Computed values

Within SevenNet-l3i5 (machine-learned potential), RbO3 (I4/mcm) is found to have a cell volume per atom of 20 Å^3/atom. Within DFT-LDA, TiAl2 (I41/amd) is found to have a cell volume per atom of 15 Å^3/atom. Measurements on TiAl2 (Cmmm) find a volume of 16.09 Å³/atom (diffraction). Within MACE-MPA-0 (machine-learned potential), K3 Na1 O8 Te2 (P-3m1) is found to have a cell volume per atom of 19 Å^3/atom. Within r2SCAN meta-GGA, anti-CdCl2-type Cs2O (R-3m) is found to have a cell volume per atom of 34 Å^3/atom. Experiment gives it a volume of 33.10 Å³/atom (diffraction).